Simulation summary

crystal; symmetry; theory; computed VBM–CBM gap [eV]; measured
zinc titanium nitride ZnTi3N4; #160; r2SCAN meta-GGA; 0.00; -
CaCdMn11Al7Si11O44(AsO4); P1; r2SCAN+U; 2.37; -
BiClO2Sr; #63; G0W0 with spin-orbit coupling; 4.96; band gap 3.5 eV (powder)
tungsten molybdenum selenide WMoSe4; #51; HSE06 hybrid DFT; 1.41; Mo0.5W0.5Se2 (monolayer, P63/mmc): optical gap 1.57 eV (monolayer, 300 K, photoluminescence)